Calculations on Ga6N5As in P31m with GFN1-xTB (tight binding) (remark: without LO-TO splitting) yield a highest phonon wavenumber at q = 0 (without LO–TO splitting) of 463 cm-1.

Calculations on Ga$_{5}$N$_{4}$P in Imm2, no. 44 with PET-MAD-S 1.6 (machine-learned potential) (remark: without LO-TO splitting) yield a highest phonon wavenumber at q = 0 (without LO–TO splitting) of 659 cm-1.

With BEEF-vdW, we obtain for VP in I41md (remark: without LO-TO splitting) a highest phonon wavenumber at q = 0 (without LO–TO splitting) of 399 cm-1.

With PBEsol, we obtain for CsSnH in Ama2, no. 40 (remark: without LO-TO splitting) a highest phonon wavenumber at q = 0 (without LO–TO splitting) of 1522 cm-1.

Calculations on AsAt$_{3}$ in R$\bar{3}$, no. 148 (at a pressure of 6 GPa) with r²SCAN+D3(BJ) (remark: without LO-TO splitting) yield a highest phonon wavenumber at q = 0 (without LO–TO splitting) of 197 cm-1.

With SOGGA, we obtain for MnRh$_{2}$Al$_{3}$ in P4/mmm, no. 123 (using the MnCo$_{2}$Al$_{3}$ cell parameters) (remark: without LO-TO splitting) a highest phonon wavenumber at q = 0 (without LO–TO splitting) of 463 cm-1.

Calculations on CaGe$_{3}$S$_{4}$ in Pm, no. 6 (+2.4% (010) biaxial strain, out-of-plane dimension fixed) with rVV10 (remark: without LO-TO splitting) yield a highest phonon wavenumber at q = 0 (without LO–TO splitting) of 259 cm-1.

With SevenNet-0 (machine-learned potential), we obtain for Cd3ZnSeTe3 in R3m (-2.25% biaxial strain in the (10-10) plane) (remark: without LO-TO splitting) a highest phonon wavenumber at q = 0 (without LO–TO splitting) of 194 cm-1.

With MACE-MPA-0 (machine-learned potential), we obtain for Y$_{6}$C$_{3}$Se$_{2}$S in C2/m, no. 12 (at a pressure of 3 GPa) (remark: without LO-TO splitting) a highest phonon wavenumber at q = 0 (without LO–TO splitting) of 429 cm-1.

With BEEF-vdW, we obtain for beta-KrF$_{2}$ (remark: without LO-TO splitting) a highest phonon wavenumber at q = 0 (without LO–TO splitting) of 497 cm-1.

Calculations on Ba$_{3}$Mg$_{2}$As$_{4}$ in C2/m, no. 12 with r2SCAN (remark: without LO-TO splitting) yield a highest phonon wavenumber at q = 0 (without LO–TO splitting) of 275 cm-1.

Calculations on NaGaGeO$_{4}$ in I$\bar{4}$, no. 82 with PBEsol (remark: without LO-TO splitting) yield a highest phonon wavenumber at q = 0 (without LO–TO splitting) of 814 cm-1.

Calculations on TiVGe in Pmmn, no. 59 with PBEsol (remark: without LO-TO splitting) yield a highest phonon wavenumber at q = 0 (without LO–TO splitting) of 326 cm-1.

With r2SCAN, we obtain for SnTi$_{2}$O in Cmmm, no. 65 (remark: without LO-TO splitting) a highest phonon wavenumber at q = 0 (without LO–TO splitting) of 520 cm-1.

With HSE06, we obtain for NiCuIn in Amm2, no. 38 (remark: without LO-TO splitting) a highest phonon wavenumber at q = 0 (without LO–TO splitting) of 264 cm-1.

Calculations on MoPd$_{4}$ in R$\bar{3}$m, no. 166 ((0001) plane strained biaxially by +0.75%) with r2SCAN (remark: without LO-TO splitting) yield a highest phonon wavenumber at q = 0 (without LO–TO splitting) of 240 cm-1.

Calculations on La$_{3}$O$_{4}$Br in P4/mmm, no. 123 (using the Ac$_{3}$O$_{4}$Br cell parameters) with r2SCAN (remark: without LO-TO splitting) yield a highest phonon wavenumber at q = 0 (without LO–TO splitting) of 490 cm-1.

Calculations on NaFeS$_{3}$ in R$\bar{3}$, no. 148 ((0001) plane strained biaxially by -2%) with PET-MAD-S 1.6 (machine-learned potential) (remark: doubtful: it relaxed to a cell whose proportions differ from the given one's by over 8%; without LO-TO splitting) yield a highest phonon wavenumber at q = 0 (without LO–TO splitting) of 420 cm-1.

Calculations on InPO4 in I41/amd with PBEsol (remark: without LO-TO splitting) yield a highest phonon wavenumber at q = 0 (without LO–TO splitting) of 1027 cm-1.

Calculations on Hf2GeN in P63/mmc (-2.4% biaxial strain in the (0001) plane) with SevenNet-l3i5 (machine-learned potential) (remark: without LO-TO splitting) yield a highest phonon wavenumber at q = 0 (without LO–TO splitting) of 431 cm-1.

Experiment gives unstrained BaO (Fm-3m) a highest zone-centre phonon of 146 cm⁻¹ (infrared TO mode). With PBEsol, we obtain for NiAs-type BaO ((10$\bar{1}$0) plane strained biaxially by +2%) (remark: without LO-TO splitting) a highest phonon wavenumber at q = 0 (without LO–TO splitting) of 416 cm-1.

Calculations on AlIn3N4 in P-43m (on the lattice of ScIn3N4) with GFN1-xTB (tight binding) (remark: without LO-TO splitting) yield a highest phonon wavenumber at q = 0 (without LO–TO splitting) of 697 cm-1.

With PET-OMat-S (machine-learned potential), we obtain for PtSi4C4Sn in P3m1 (remark: without LO-TO splitting) a highest phonon wavenumber at q = 0 (without LO–TO splitting) of 874 cm-1.

With PBEsol, we obtain for RhSn$_{2}$ in Fm$\bar{3}$m, no. 225 ((001) plane strained biaxially by +2%) (remark: without LO-TO splitting) a highest phonon wavenumber at q = 0 (without LO–TO splitting) of 156 cm-1.